SnSb2Se2Te2, 2D slab
functional: HSE06@PBE
calculated direct band gap: 0.849 eV

hexagonal SrHg2 [#191]
functional: LDA
remark: doubtful: the pseudopotential, basis or grid may have caused an error
cell volume per atom: 25 Å³ per atom
measured: volume = 27.13 Å³/atom (diffraction)

h-MgO [P63/mmc]
functional: rSCAN
relative energy (rocksalt phase = 0): 61.92 meV per atom

monoclinic Ba4InNbO8 [#12], at p = 3 GPa
functional: r²SCAN
maximum first-shell bond length around indium: 2.196 Å
relative volume variation: -2.534 %

Hf3TiO8 [I-42m]
functional: PBE
calculated density: 8.802 g cm⁻³
mean nearest-neighbour (NN) spacing: 1.984 Å
lattice parameter along the a axis: 5.050 Å
cell length c: 10.52 Å
avg. NN distance at the Ti site (4 neighbors): 1.860 Å

KInF4 [I-4m2], on the lattice of KGaF4
functional: PBE
min. optical phonon freq. at Γ (imag. as negative): -101.9 1/cm
mean electronic dielectric constant ε∞: 2.155

orthorhombic Ga2AlP3 [#36], Cmc21 ordering, 44% unlike pairs
functional: MACE-MPA-0 (machine-learned potential)
formation energy from the elements: -0.5 eV/atom

Be2SnSe6O, sheet
functional: PBE
ionization energy: 5.9 eV

4H-Ge [#194]
functional: PBE
lattice parameter along the a axis: 4.070 Å
cell length c: 13.32 Å
calculated density: 5.052 g cm⁻³
mean nearest-neighbour (NN) spacing: 2.489 Å
measured: a = 3.99, c = 13.107 Å (4-layer polytype, powder X-ray diffraction refinement); Ge (fcc, Fd-3m): density = 5.32 g/cm³ (293 K)

orthorhombic KBiHf2O6 [#38]
functional: HSE06
calculated VBM–CBM gap: 5.0 eV

oP10-FeB4
functional: PBE
mean density of states in a window of roughly ±0.2 eV centred on EF: 0.345 states/eV per atom

orthorhombic Ti8CN7 [#65]
functional: PBE
formation energy from the elements: -1.6 eV/atom

WVS3Se [P3m1], +1% uniaxial strain along [11-20]
functional: HSE03
maximum atom-resolved spin moment: 1.004 Bohr magnetons

hexagonal GaBN2 [#189], at p = 1 GPa
functional: r2SCAN+rVV10
hole effective mass (harmonic mean over directions): 1.163 m0

rhombohedral Cs4TiGeCl12 [#166], at p = 8 GPa
functional: HSE03
calculated VBM–CBM gap: 3.1 eV

K2Ga2S3Se [P3m1]
functional: PBE+D3(BJ)
cell volume per atom: 25 Å³ per atom

orthorhombic Ge2ScSb3Se8 [#21]
functional: PET-OMat-S (machine-learned potential)
formation energy from the elements: -0.4 eV/atom

monoclinic Y3Sc2In3N8 [#6], [010] axis strained uniaxially by +1.5%
functional: HSEsol
calculated direct band gap: 2.237 eV

orthorhombic CSi2O6 [#21]
functional: HSEsol
calculated direct band gap: 7.852 eV

altaite (PbTe)
functional: PBEsol
lattice parameter along the a axis: 6.429 Å
calculated density: 8.367 g cm⁻³
mean nearest-neighbour (NN) spacing: 3.215 Å
measured: a = 6.44 Å (NaCl type (B1)), density = 8.16 g/cm³ (given as specific gravity)

Ga5AlN6 [R3], +1% uniaxial strain along [0001], other dimensions held
functional: r²SCAN
hole effective mass (harmonic mean over directions): 0.551 m0
ΔE vs. the undeformed cell: 1.295 meV per atom
σ_uniaxial (tensile > 0): 3.935 GPa

Mo3WS8 [Pmm2], +1.6% biaxial strain in the (010) plane, other dimensions held
functional: PBE+D3(BJ)
calculated direct band gap: 1.340 eV

AuAlTe2 [R-3m]
functional: r²SCAN
mean density of states in a window of roughly ±0.2 eV centred on EF: 0.390 states/eV per atom
average Fermi velocity: 7.273 10⁵ m/s

tetragonal ZrGeO4 [#115]
functional: PW91
min. optical phonon freq. at Γ (imag. as negative): -47.05 1/cm